Computed values

crystal  space group  system  theory  result  observed
Mg4Fe6O13  Fmm2  -  PBE+U  volume 14 Å³ per atom  -
magnesium zinc aluminum oxide (MgZnAl₄O₈)  F4̄3m  +1.5% biaxial strain in the (111) plane, other dimensions held  PBEsol  mean distance to the nearest neighbour 1.938 Å; shortest distance from O to its first shell of neighbours 1.928 Å; longest distance from O to its first shell of neighbours 1.977 Å  -
cesium thallium trichloride  Fm3̄m  -  r2SCAN  mean electron effective mass 0.32 electron masses  -
ordered AlAs₀.₅P₀.₅  R3m  +1% biaxial strain in the (11-20) plane  PBE  energy relative to the unstrained cell 2.176 meV/atom; mean in-plane stress, positive in tension 1.552 GPa  -
titanium germanide (Ti₅Ge₃)  P6₃/mcm  -3% uniaxial strain along [0001]  SevenNet-0 (machine-learned potential)  volume 16 Å³ per atom  unstrained Ti5Ge3 (P63/mcm): volume = 16.06 Å³/atom (diffraction)
zinc blende ZnO  -  +3% biaxial strain in the (111) plane, other dimensions held  LDA  hole mass (harmonic mean over directions) 0.336 m_e; energy relative to the unstrained cell 22.10 meV/atom; mean in-plane stress, positive in tension 9.658 GPa  unstrained ZnO (wurtzite, P63mc): hole mass = 0.59 m_e (single value)
zinc blende ZnS  F4̄3m  +3% biaxial strain in the (001) plane, other dimensions held  GW (G0W0 from PBE)  theoretical band gap 2.8 eV  unstrained ZnS (β, F-43m): band gap = 3.6 eV (0 K)
GeSnSTe  P4/mmm  -  PBE  formation energy -0.1 eV per atom  -
barium lanthanum tantalum oxide (Ba₂LaTaO₆)  R3̄  -  MACE-MPA-0 (machine-learned potential)  volume 17 Å³ per atom  -
MgCdSn4O6  P3m1  on the lattice of MgCdZn4O6  PBEsol  density of states within about 0.4 eV of the Fermi level 0.147 states/eV per atom  -
ZrTi2  P6/mmm  -  PBEsol  lattice constant a 4.654 Å; lattice constant c 2.972 Å; density 5.569 g/cm³; mean distance to the nearest neighbour 2.782 Å; shortest distance from Ti to its first shell of neighbours 2.687 Å; longest distance from Ti to its first shell of neighbours 3.070 Å  -
WMoSe4  C2/m  -1.5% uniaxial strain along [010]  PBE+D3(BJ)  hole mass (harmonic mean over directions) 0.929 m_e; energy relative to the unstrained cell 2.746 meV/atom; uniaxial stress, positive in tension -2.937 GPa  -